Calculated properties

1. rocksalt titanium(IV) carbide: r2SCAN formation energy -0.98 eV per atom [experiment: formation enthalpy -186 kJ/mol (298 K, calorimetry)]
2. Ba3Ta2O8 (R-3m, rhombohedral): r2SCAN formation energy -3.23 eV per atom
3. Ti8ON7 (Fm-3m, cubic): r2SCAN formation energy -2.05 eV per atom
4. hexagonal graphite (carbon): r2SCAN+rVV10 formation energy 0.00 eV per atom [experiment: C (diamond, Fd-3m): formation enthalpy 1.9 kJ/mol, or 0.0197 eV/atom (298 K, calorimetry)]